First-principles data

At the G₀W₀@r²SCAN level, orthorhombic SrMg2Pd (Cmcm, No. 63) shows a G0W0 quasiparticle lifetime of electrons 2 eV above the Fermi level of 4.9 fs, a mean free path for inelastic scattering of 2 eV electrons at the G0W0 level of 1.7 nm, a mean free path for inelastic scattering of 5 eV electrons at the G0W0 level of 0.6 nm, a hot-hole lifetime at 2 eV (G0W0) of 4.6 fs and an inelastic mean free path (IMFP) of 2 eV holes from G₀W₀ of 2.2 nm. According to r²SCAN's bands fitted to HSE06's (with spin-orbit coupling), PbCu2O2 (C2/c) has a bandgap of the input band structure (HSE06 with SOC) of 1.72 eV. At the DFT-r2SCAN level, tetragonal Cd3MnTe4 (I-42m, No. 121) shows a wavenumber of the lowest optical phonon at the Γ point of 39 cm⁻¹. According to DFT-r2SCAN, rhombohedral ordered ZnSe0.8S0.2 (R3m, No. 160) has a cell volume per atom of 22 Å³ per atom. At the GW (G₀W₀@r²SCAN) level, rhombohedral MgTiN2 (R-3m, No. 166) shows a computed band gap of 1.3 eV. According to r²SCAN0, alamosite (lead metasilicate) (remark: without LO-TO splitting) has an ω_max(Γ) of 1150 cm⁻¹. At the r²SCAN+rVV10 level, the tetragonal Ag2MgSiS4 (001) surface (I-42m, No. 121) shows an ionization potential (IP) of 5.2 eV. According to r²SCAN+rVV10, the orthorhombic Hg2CdTe2Se (100) surface (Cmc21, No. 36) has a surface energy γ of 0.2 J m-2. According to r²SCAN+rVV10, rhombohedral aluminum sulfide (Al2S3) (R-3c, No. 167) has a κL along a at 300 K (BTE, r2SCAN) of 9.95 W/(m K), a r2SCAN lattice thermal conductivity κL in the b direction at 300 K from the phonon Boltzmann equation of 9.95 W/(m K), a lattice contribution to the c-axis thermal conductivity at 300 K from Boltzmann transport theory at the r2SCAN level of 13.67 W/(m K), a cutoff MFP giving half of the total lattice thermal conductivity at 300 K by the BTE with the r2SCAN meta-GGA of 25.6 nm, an average LTC at 300 K excluding isotope scattering, from r2SCAN Boltzmann transport calculations of 11.28 W/(m K) and a r2SCAN BTE 4ph share of heat-carrying phonon scattering at T = 300 K of 5.0 %. According to DFT-HSE06, 4H-silicon carbide has an E_form of -0.3 eV atom⁻¹. In the lab, it shows a formation enthalpy of -66.6 kJ/mol (4H). At the r²SCAN+rVV10 level, LiZrS2 (R-3m) shows a density ρ of 3.86 g cm⁻³, a ΔE vs. competing phases of 19 meV/atom, an E_coh per atom of 5.21 eV atom⁻¹ and a total density of states (TDOS) at EF of 0.34 per eV per atom. At the HSE06 with spin-orbit coupling level, triclinic PtSi3P2 (P1, No. 1) shows a difference between the direct and fundamental band gaps (HSE06+SOC) of 0.64 eV and a HSE06 band gap reduction due to spin-orbit coupling of 0.02 eV. According to DFT-r2SCAN, zinc silicate-I has a shear modulus of 36 GPa and a tensile modulus of 99 GPa. At the HSE06 with independent particles, at long wavelengths level, tetragonal Sr2AmZrO6 (P4/mmm, No. 123) shows a zero-frequency IPA birefringence from the HSE06 band structure of 0.049 and a zero-frequency refractive index n(0) from HSE06 bands in the IPA of 1.98. According to r²SCAN+U, CrOF3 (P41) has an E_form of -2.3 eV atom⁻¹. At the r²SCAN+rVV10 level, tetragonal MgGa2GeN4 (I-42m, No. 121) shows a phonon thermal conductivity κph in the direction where it is highest, from the Boltzmann equation with r2SCAN at 300 K of 92.67 W/(m K). According to DFT-r2SCAN, the orthorhombic Na3Pd2O4 (130) surface (Cmcm, No. 63) has a surface energy γ of 0.5 J m-2. According to TASK, tetragonal SrMg2Ga2N4 (P4/m, No. 83) has a computed band gap of 2.9 eV. According to DFT-r2SCAN, B1 scandium monosulfide has a shear modulus of 59 GPa and a tensile modulus of 149 GPa. At the r²SCAN+rVV10 level, tetragonal cadmium indium selenide (CdIn2Se4) (I-42m, No. 121) shows a low-frequency dielectric constant of 10. At the DFT-HSE06 level, NbO(PO4) (P4/nmm) shows a cell volume per atom of 12 Å³ per atom. Experimentally, NbO(PO4) (P4/n) has a volume of 11.97 Å³/atom (diffraction). According to DFT-r2SCAN, the tetragonal BeAl2Te4 (101) surface (I-4, No. 82) (remark: may be polar) has a surface energy γ of 0.4 J m-2. According to DFT-r2SCAN, the tetragonal SrNdGaO4 (100) surface (I4mm, No. 107) has a surface energy γ of 1.2 J m-2. According to Boltzmann equation in PET-MAD, on a structure that the potential relaxed and DFT didn't, MgHgTe2 (R3m) (temperature: 300) has a mean LTC at 300 K (phonon Boltzmann equation, machine-learned force field) of 2.23 W/(m K), a MLIP-BTE lattice thermal conductivity κL in the best-conducting direction at 300 K of 2.35 W/(m K), a phonon thermal conductivity κph in the direction where it is lowest, from the Boltzmann equation with an ML potential at 300 K of 1.97 W/(m K), a ratio of maximum to minimum directional lattice thermal conductivity at 300 K from the Boltzmann transport equation with a machine learning interatomic potential of 1.19, an average isotopically pure lattice thermal conductivity at 300 K (BTE, machine-learning potential) of 2.25 W/(m K) and a mean ratio of phonon linewidth to phonon frequency at 300 K from the Boltzmann equation with MLIP force constants of 3.90 %.